First-principles data

[PET-OMAD-S (machine-learned potential)] Zn2WGeO6 (R3): arithmetic mean of the Voigt and Reuss shear moduli = 42.87 GPa, Young's modulus E in the Hill approximation = 113.3 GPa, elastic stiffness coefficient c11 = 184.0 GPa, elastic stiffness coefficient c12 = 88.33 GPa, elastic stiffness coefficient c13 = 73.31 GPa, elastic stiffness coefficient c33 = 133.5 GPa
[PET-OMat-S (machine-learned potential)] In2AsAl2N5 (R3m): arithmetic mean of the Voigt and Reuss shear moduli = 49.78 GPa, Young's modulus E in the Hill approximation = 132.2 GPa, elastic stiffness coefficient c11 = 202.8 GPa, elastic stiffness coefficient c12 = 110.3 GPa, elastic stiffness coefficient c13 = 83.23 GPa, elastic stiffness coefficient c33 = 194.2 GPa
[PET-OMat-S (machine-learned potential)] Na3AsSe4 (P-421c): arithmetic mean of the Voigt and Reuss shear moduli = 9.16 GPa, Young's modulus E in the Hill approximation = 23.71 GPa, elastic stiffness coefficient c11 = 31.74 GPa, elastic stiffness coefficient c12 = 13.02 GPa, elastic stiffness coefficient c13 = 13.33 GPa, elastic stiffness coefficient c33 = 29.71 GPa
[PET-OMat-S (machine-learned potential)] ordered AgAl0.5In0.5Te2 (I-4): arithmetic mean of the Voigt and Reuss shear moduli = 14.63 GPa, Young's modulus E in the Hill approximation = 38.98 GPa, elastic stiffness coefficient c11 = 51.39 GPa, elastic stiffness coefficient c12 = 33.07 GPa, elastic stiffness coefficient c13 = 32.82 GPa, elastic stiffness coefficient c33 = 49.03 GPa
[DFT-PBE] CuPt-ordered In0.5Ga0.5As (remark: doubtful): arithmetic mean of the Voigt and Reuss shear moduli = 29.78 GPa, Young's modulus E in the Hill approximation = 75.27 GPa, ν_H = 0.264, calculated Vickers hardness (empirical relation) = 4.496 GPa, longitudinal wave velocity of the polycrystalline aggregate = 4.225 km s⁻¹, v_t (polycrystal) = 2.393 km s⁻¹
[MACE-MPA-0 (machine-learned potential)] Nb5C2N3 (R-3m): arithmetic mean of the Voigt and Reuss shear moduli = 73.06 GPa, Young's modulus E in the Hill approximation = 202.8 GPa, elastic stiffness coefficient c11 = 421.5 GPa, elastic stiffness coefficient c12 = 232.0 GPa, elastic stiffness coefficient c13 = 266.7 GPa, elastic stiffness coefficient c33 = 344.5 GPa
[AM05] HfMn (Pm-3m) (remark: doubtful: the cell isn't fully relaxed): arithmetic mean of the Voigt and Reuss shear moduli = 75.16 GPa, Young's modulus E in the Hill approximation = 197.4 GPa, elastic stiffness coefficient c11 = 310.8 GPa, elastic stiffness coefficient c12 = 108.7 GPa, elastic stiffness coefficient c44 = 61.55 GPa, ν_H = 0.313
[EAM (force field)] CoPdPt2Ni4 (Pmmm): arithmetic mean of the Voigt and Reuss shear moduli = 58.26 GPa, Young's modulus E in the Hill approximation = 159.4 GPa, ν_H = 0.368, longitudinal wave velocity of the polycrystalline aggregate = 4.548 km s⁻¹, v_t (polycrystal) = 2.079 km s⁻¹, Debye characteristic temperature from elastic data = 303.3 K
[PET-OMat-S (machine-learned potential)] fcc Er: arithmetic mean of the Voigt and Reuss shear moduli = 18.58 GPa, Young's modulus E in the Hill approximation = 47.99 GPa, elastic stiffness coefficient c11 = 51.68 GPa, elastic stiffness coefficient c12 = 31.66 GPa, elastic stiffness coefficient c44 = 28.09 GPa; vs experimental value: Er (hcp, P63/mmc): shear modulus = 29.6 GPa, Young's modulus = 73.4 GPa
[DFT-PBEsol] LaBiAl2O6 (Fm-3m), on the lattice of LaYAl2O6: arithmetic mean of the Voigt and Reuss shear moduli = 144.5 GPa, Young's modulus E in the Hill approximation = 359.6 GPa, elastic stiffness coefficient c11 = 396.5 GPa, elastic stiffness coefficient c12 = 152.6 GPa, elastic stiffness coefficient c44 = 161.9 GPa
[GFN1-xTB (tight binding)] ordered GaP0.2As0.8 (R3m): arithmetic mean of the Voigt and Reuss shear moduli = 31.52 GPa, Young's modulus E in the Hill approximation = 80.26 GPa, elastic stiffness coefficient c11 = 106.2 GPa, elastic stiffness coefficient c12 = 38.40 GPa, elastic stiffness coefficient c13 = 32.26 GPa, elastic stiffness coefficient c33 = 112.5 GPa
[DFT-PBEsol] LuInGa2O6 (P-3m1), using the ScInGa2O6 cell parameters: arithmetic mean of the Voigt and Reuss shear moduli = 82.15 GPa, Young's modulus E in the Hill approximation = 218.6 GPa, elastic stiffness coefficient c11 = 317.7 GPa, elastic stiffness coefficient c12 = 177.8 GPa, elastic stiffness coefficient c13 = 160.9 GPa, elastic stiffness coefficient c33 = 301.9 GPa
[DFT-PBEsol] C40 WSi2: arithmetic mean of the Voigt and Reuss shear moduli = 157.3 GPa, Young's modulus E in the Hill approximation = 386.0 GPa, elastic stiffness coefficient c11 = 454.4 GPa, elastic stiffness coefficient c12 = 87.04 GPa, elastic stiffness coefficient c13 = 149.3 GPa, elastic stiffness coefficient c33 = 440.1 GPa; vs experimental value: WSi2 (I4/mmm): shear modulus = 204 GPa; WSi2 (tetragonal, I4/mmm): Young's modulus = 438 GPa
[PET-OMat-S (machine-learned potential)] CrP (P6_3/mmc), starting prototype: NiAs: arithmetic mean of the Voigt and Reuss shear moduli = 136.7 GPa, Young's modulus E in the Hill approximation = 327.5 GPa, relative energy E_rel (reference: Pnma structure) = 54.36 meV atom⁻¹
[PET-OMat-S (machine-learned potential)] B1 InN: arithmetic mean of the Voigt and Reuss shear moduli = 90.39 GPa, Young's modulus E in the Hill approximation = 225.9 GPa, total energy per atom referenced to the wurtzite (B4) structure = 217.6 meV atom⁻¹, ν_H = 0.249, longitudinal wave velocity of the polycrystalline aggregate = 5.758 km s⁻¹, v_t (polycrystal) = 3.327 km s⁻¹
[PET-MAD-S 1.6 (machine-learned potential)] PbSrF4 (R-3m): arithmetic mean of the Voigt and Reuss shear moduli = 29.92 GPa, Young's modulus E in the Hill approximation = 79.13 GPa, elastic stiffness coefficient c11 = 115.1 GPa, elastic stiffness coefficient c12 = 54.07 GPa, elastic stiffness coefficient c13 = 54.75 GPa, elastic stiffness coefficient c33 = 111.5 GPa
[MACE-MPA-0 (machine-learned potential)] Tl2Ag2SnS4 (Ibam): arithmetic mean of the Voigt and Reuss shear moduli = 8.32 GPa, Young's modulus E in the Hill approximation = 22.60 GPa, ν_H = 0.359, longitudinal wave velocity of the polycrystalline aggregate = 2.482 km s⁻¹, v_t (polycrystal) = 1.165 km s⁻¹, Debye characteristic temperature from elastic data = 131.4 K
[MACE-MPA-0 (machine-learned potential)] Li3BIn (Pm-3m), using the Sc3BIn cell parameters: arithmetic mean of the Voigt and Reuss shear moduli = 7.17 GPa, Young's modulus E in the Hill approximation = 17.62 GPa, elastic stiffness coefficient c11 = 40.18 GPa, elastic stiffness coefficient c12 = -3.79 GPa, elastic stiffness coefficient c44 = 2.58 GPa, ν_H = 0.230
[DFT-PBEsol] ordered KTa0.5Nb0.5O3 (P4/mmm): arithmetic mean of the Voigt and Reuss shear moduli = 124.6 GPa, Young's modulus E in the Hill approximation = 308.8 GPa, relative energy E_rel (reference: Amm2 structure) = 0.69 meV atom⁻¹, ν_H = 0.239, longitudinal wave velocity of the polycrystalline aggregate = 7.872 km s⁻¹
[PET-OMat-S (machine-learned potential)] PbSe (Fm-3m), using the PbS cell parameters: arithmetic mean of the Voigt and Reuss shear moduli = 24.02 GPa, Young's modulus E in the Hill approximation = 64.32 GPa, elastic stiffness coefficient c11 = 170.9 GPa, elastic stiffness coefficient c12 = 14.30 GPa, elastic stiffness coefficient c44 = 7.72 GPa, ν_H = 0.339; vs experimental value: unstrained PbSe (Fm-3m): shear modulus = 25.4 GPa, C44 = 15.9 GPa (300 K), Poisson's ratio = 0.291 (isotropic average of measured elastic constants); unstrained PbSe (rock salt, Fm-3m): Young's modulus = 65.2 GPa (ultrasonic sound velocity), C11 = 123.7 GPa (298 K), C12 = 19.3 GPa (298 K)
[DFT-PBEsol] ordered CdS0.5Se0.5 (P3m1): arithmetic mean of the Voigt and Reuss shear moduli = 15.93 GPa, Young's modulus E in the Hill approximation = 43.68 GPa, elastic stiffness coefficient c11 = 78.96 GPa, elastic stiffness coefficient c12 = 48.10 GPa, elastic stiffness coefficient c13 = 41.22 GPa
[PET-MAD-S 1.6 (machine-learned potential)] ordered Na1.5Li1.5As (P3m1): arithmetic mean of the Voigt and Reuss shear moduli = 6.49 GPa, Young's modulus E in the Hill approximation = 17.97 GPa, elastic stiffness coefficient c11 = 39.31 GPa, elastic stiffness coefficient c12 = 35.25 GPa, elastic stiffness coefficient c13 = 3.53 GPa, elastic stiffness coefficient c33 = 71.67 GPa
[MACE-MPA-0 (machine-learned potential)] ZrTaCSi (R3m): arithmetic mean of the Voigt and Reuss shear moduli = 49.18 GPa, Young's modulus E in the Hill approximation = 131.0 GPa, elastic stiffness coefficient c11 = 261.6 GPa, elastic stiffness coefficient c12 = 115.2 GPa, elastic stiffness coefficient c13 = 101.8 GPa, elastic stiffness coefficient c33 = 120.4 GPa
[SevenNet-0 (machine-learned potential)] TaC (P63/mmc), started as NiAs type: arithmetic mean of the Voigt and Reuss shear moduli = 127.4 GPa, Young's modulus E in the Hill approximation = 330.1 GPa, relative energy E_rel (reference: P-62m structure) = -99.66 meV atom⁻¹; vs experimental value: TaC (Fm-3m): shear modulus = 221 GPa, Young's modulus = 579 GPa
[SevenNet-0 (machine-learned potential)] ScFeO3 (R-3): arithmetic mean of the Voigt and Reuss shear moduli = 70.14 GPa, Young's modulus E in the Hill approximation = 185.0 GPa, ν_H = 0.319, longitudinal wave velocity of the polycrystalline aggregate = 7.760 km s⁻¹, v_t (polycrystal) = 4.001 km s⁻¹, Debye characteristic temperature from elastic data = 594.7 K
[MACE-MPA-0 (machine-learned potential)] In2GaSb3 (P3m1): arithmetic mean of the Voigt and Reuss shear moduli = 19.28 GPa, Young's modulus E in the Hill approximation = 50.33 GPa, elastic stiffness coefficient c11 = 74.27 GPa, elastic stiffness coefficient c12 = 29.17 GPa, elastic stiffness coefficient c13 = 24.58 GPa, elastic stiffness coefficient c33 = 82.12 GPa
[DFT-PBE] RbAu3Se2 (P-3m1): arithmetic mean of the Voigt and Reuss shear moduli = 3.31 GPa, Young's modulus E in the Hill approximation = 8.80 GPa, elastic stiffness coefficient c11 = 14.19 GPa, elastic stiffness coefficient c12 = 8.03 GPa, elastic stiffness coefficient c13 = 6.64 GPa
[PET-OMat-S (machine-learned potential)] WAl2NbCo8 (P3m1): arithmetic mean of the Voigt and Reuss shear moduli = 63.07 GPa, Young's modulus E in the Hill approximation = 171.3 GPa, elastic stiffness coefficient c11 = 329.5 GPa, elastic stiffness coefficient c12 = 153.7 GPa, elastic stiffness coefficient c13 = 128.3 GPa, elastic stiffness coefficient c33 = 332.4 GPa
[DFT-r2SCAN] ScTaFe2 (Fm-3m): arithmetic mean of the Voigt and Reuss shear moduli = 103.9 GPa, Young's modulus E in the Hill approximation = 264.2 GPa, elastic stiffness coefficient c11 = 387.3 GPa, elastic stiffness coefficient c12 = 95.17 GPa, elastic stiffness coefficient c44 = 82.49 GPa, ν_H = 0.271
[Stillinger-Weber (force field)] HgZn5STe5 (P3m1): arithmetic mean of the Voigt and Reuss shear moduli = 21.05 GPa, Young's modulus E in the Hill approximation = 56.35 GPa, elastic stiffness coefficient c11 = 86.22 GPa, elastic stiffness coefficient c12 = 45.99 GPa, elastic stiffness coefficient c13 = 41.59 GPa, elastic stiffness coefficient c33 = 93.11 GPa
[DFT (LDA)] InGa2SbAs2 (P3m1): arithmetic mean of the Voigt and Reuss shear moduli = 32.56 GPa, Young's modulus E in the Hill approximation = 83.06 GPa, elastic stiffness coefficient c11 = 109.3 GPa, elastic stiffness coefficient c12 = 40.65 GPa, elastic stiffness coefficient c13 = 33.23 GPa, elastic stiffness coefficient c33 = 122.5 GPa
[SevenNet-l3i5 (machine-learned potential)] CoAgCu2 (R3m): arithmetic mean of the Voigt and Reuss shear moduli = 41.99 GPa, Young's modulus E in the Hill approximation = 114.4 GPa, elastic stiffness coefficient c11 = 218.2 GPa, elastic stiffness coefficient c12 = 108.5 GPa, elastic stiffness coefficient c13 = 85.81 GPa, elastic stiffness coefficient c33 = 247.9 GPa